Computed values

rocksalt VC by SevenNet-l3i5 (machine-learned potential) → volume 9.0 A^3/atom; vs experiment: volume 9.14 Å³/atom (diffraction)
ScIn<sub>2</sub>YN<sub>4</sub> (P3m1), +3% equibiaxial strain in (11-20) by HSE06 hybrid DFT → theoretical minimum vertical band gap 1.586 eV
Nb<sub>5</sub>Ti<sub>3</sub>N<sub>8</sub> (P2/m), [010] axis strained uniaxially by -2% by GGA-PBEsol (remark: doubtful: the average over energy may be far from the value at the Fermi level itself, and can even change the other way) → near-Fermi-level density of states (DOS, window half-width ≈ 0.4 eV) 0.444 states/eV per atom
PtNi<sub>7</sub>Ge<sub>2</sub>Si<sub>6</sub> (Pm), (010)-plane biaxial strain: +2.4%, cell clamped out of plane by RPBE → near-Fermi-level density of states (DOS, window half-width ≈ 0.4 eV) 0.318 states/eV per atom
monoclinic HfSnTe₃S (Pm), +1.5% shear, axes [010] and [100] by PBE+D3(BJ) → E<sub>strained</sub> − E<sub>unstrained</sub> 0.142 meV/atom, shear stress 0.115 GPa
GaAlAsSb (R3m) by PET-OMAD-S (machine-learned potential) (remark: without LO-TO splitting) → highest optical phonon frequency at Γ 350 cm⁻¹
In<sub>2</sub>Ga<sub>2</sub>PAs<sub>3</sub> (Pm), -2.4% equibiaxial strain in (001) by PET-OMat-S (machine-learned potential) → E<sub>strained</sub> − E<sub>unstrained</sub> 10.83 meV/atom, mean in-plane stress (negative in compression) -2.849 GPa
Cu<sub>2</sub>In<sub>3</sub> (C2/m) by r2SCAN+D3(BJ) → E<sub>f</sub> 0.14 eV per atom
CdI<sub>2</sub>, atomically thin sheet by HSE06 hybrid DFT → theoretical bandgap energy 3.51 eV
La<sub>7</sub>Pd<sub>3</sub> (P6<sub>3</sub>mc) by GGA-PBE → E<sub>f</sub> -0.51 eV per atom
MgSiO3 (C2/m), +1.5% biaxial strain in the (100) plane by MACE-MPA-0 (machine-learned potential) (remark: without LO-TO splitting) → highest optical phonon frequency at Γ 981 cm⁻¹; vs experiment: unstrained MgSiO3 (R-3): highest zone-centre phonon 802 cm⁻¹ (powder, 293 K, Raman spectroscopy)
VCr<sub>2</sub>AlO<sub>6</sub> (R3) by HSEsol (remark: not the ground state) → magnetization M 0.80 Bohr magnetons per atom
TiPtSi (F-43m) by GW (G0W0@PBE) → theoretical bandgap energy 1.33 eV
Sc<sub>3</sub>IrC<sub>4</sub> (Immm) by DFT-LDA → volume 11.1 A^3/atom; vs experiment: Sc3IrC4 (C2/m): volume 11.57 Å³/atom (diffraction)
Ti<sub>2</sub>Se<sub>2</sub>STe (P3m1), at p = 8 GPa by LDA (VWN) → DOS at E<sub>F</sub> 0.830 states/eV per atom
Li<sub>2</sub>MnCoP<sub>2</sub> (P-4m2), -0.5% equibiaxial strain in (001) by GGA-PBE → near-Fermi-level density of states (DOS, window half-width ≈ 0.2 eV) 0.552 states/eV per atom, E<sub>strained</sub> − E<sub>unstrained</sub> 0.378 meV/atom, mean in-plane stress (negative in compression) -0.934 GPa
h-BN, (0001)-plane biaxial strain: +3%, cell clamped out of plane by GW (G0W0@PBE) → theoretical bandgap energy 4.72 eV; vs experiment: unstrained BN (hexagonal, P63/mmc): band gap 6.4 eV (approximate)
In₈SeSTe₆ (Cmm2), under an applied pressure of 4.5 GPa by PW91 → theoretical bandgap energy 0.00 eV
Zn<sub>3</sub>GaAlO<sub>6</sub> (R3m), [0001] axis strained uniaxially by -3% by GGA-PBEsol → strain averaged over the two transverse directions 0.898 %
Na<sub>2</sub>TaNbO<sub>6</sub> (R3) by HSE06 hybrid DFT → theoretical bandgap energy 4.05 eV
Cd (R-3m) by r2SCAN+D3(BJ) (remark: doubtful: it includes the strain energy of another functional's geometry) → structural energy difference ΔE relative to the hcp phase 26.21 meV/atom
Li<sub>3</sub>In (Fm-3m) by MACE-MPA-0 (machine-learned potential) → v<sub>L</sub> (polycrystal) 3.847 km s⁻¹, S-wave velocity of the polycrystalline material 2.294 km s⁻¹, Debye temperature from elastic wave velocities 284.4 K
CrO3 (Ama2) by DFT-LDA (remark: doubtful) → harmonic average of the effective mass of holes over crystal directions 2.479 m_0
Sc8P3I3 (C2/m) by GGA-PBE → compression modulus 48 GPa